Calculated properties

Q: What does PET-MAD-S 1.6 (machine-learned potential) give for hexagonal-diamond germanium in P63/mmc?
A: The volume is 23 Å³ per atom.
When Ge (Fd-3m) is measured, the volume is 22.63 Å³/atom (diffraction).

Task: estimate the vdW-DF result for Ba2HfTiO6 in P4/mmm (P = 8 GPa).
Answer: volume 14 Å³ per atom

Q: What does GGA-PBEsol give for TiSnS4 in Imma?
A: The volume is 21 Å³ per atom.

Task: estimate the PBE+D3 result for lutetium(III) fluoride in P-3m1.
Answer: volume 14 Å³ per atom

Task: estimate the vdW-DF2 result for SnPbGe2 in R3m.
Answer: volume 36 Å³ per atom

Q: What does GGA-PBEsol give for Fe4Co5Pt in Cmmm (uniaxial strain ∥ [001]: +0.5%)?
A: The volume is 12 Å³ per atom.

Q: What does GGA-PBEsol give for GaAl3N4 in C2/m (+1% biaxial strain in the (001) plane)?
A: The volume is 10 Å³ per atom.

Task: estimate the PET-MAD-S 1.6 (machine-learned potential) result for Ba2ZrSi2O8 in P4bm (biaxially strained by -3% in the (001) plane).
Answer: volume 15 Å³ per atom

Task: estimate the PET-OMAD-S (machine-learned potential) result for hcp elemental tantalum.
Answer: volume 18 Å³ per atom
As measured, Ta (P-421m) has a volume of 18.44 Å³/atom (295 K, diffraction).

Q: What does PET-MAD-S 1.6 (machine-learned potential) give for KLi2BN2 in I4/mmm (biaxially strained by +1% in the (110) plane)?
A: The volume is 12 Å³ per atom.

Task: estimate the PET-OMAD-S (machine-learned potential) result for WTi4C5 in R-3m.
Answer: volume 10 Å³ per atom

Task: estimate the MACE-MPA-0 (machine-learned potential) result for GaAlO3 in R32 (ordered, space group R32, 88% unlike pairs).
Answer: volume 9 Å³ per atom